Calculated properties

At the GW (G0W0@LDA) level, ZrSe2 (P42/nmc) shows a computed smallest direct gap of 0.767 eV. Measurements on ZrSe2 (P-3m1) find a smallest direct gap of 1.61 eV.

According to DFT-PBE, cubic Y₄PTe₃ (Pm3̄m) has an enthalpy of formation of -1.35 eV/atom.